Calculated properties

According to RPBE, Heusler Ru₂MnGa (Fm-3m) (remark: in its own antiferromagnetic order) has a net spin moment of 0.00 Bohr magnetons per atom.

At the revPBE+D3 level, tetragonal KO₂ shows a net spin moment of 0.33 Bohr magnetons per atom.

At the revPBE+D3 level, L21 Cu₂MnIn shows a net spin moment of 0.92 Bohr magnetons per atom. When it is measured, the saturation moment per atom is 1 μB (moment per Mn).

According to r2SCAN+rVV10, Ni₂MnIn (Fm-3m) has a net spin moment of 1.20 Bohr magnetons per atom. In the lab, it shows a saturation moment per atom of 1.1 μB (powder, ground-state spontaneous magnetisation).

At the r2SCAN+rVV10 level, Fe2BP3O12 (P63/m) (remark: in its own antiferromagnetic order) shows a net spin moment of 0.00 Bohr magnetons per atom.

At the B3LYP level, Sc₅Pb₃ (P6₃/mcm) shows a net spin moment of 0.00 Bohr magnetons per atom.

At the HSEsol level, marcasite FeTe2 (Pnnm) shows a net spin moment of 0.00 Bohr magnetons per atom.

According to revPBE, Ba₃Gd₂P₄S₁₆ (Pbcn) (remark: in its own antiferromagnetic order) has a net spin moment of 0.00 Bohr magnetons per atom.

At the GGA-PBE level, cubic Laves phase TaCo₂ shows a net spin moment of 0.23 Bohr magnetons per atom.

According to revPBE, Lu (P6₃/mmc) has a net spin moment of 0.00 Bohr magnetons per atom.

According to r²SCAN, TmNi₂B₂C (I4/mmm) (remark: 4f moments left out) has a net spin moment of 0.00 Bohr magnetons per atom.

At the HSE06+D3 level, Pb₂(VO)₃(SeO₃)₅ (Pnma) (remark: in its own antiferromagnetic order) shows a net spin moment of 0.00 Bohr magnetons per atom.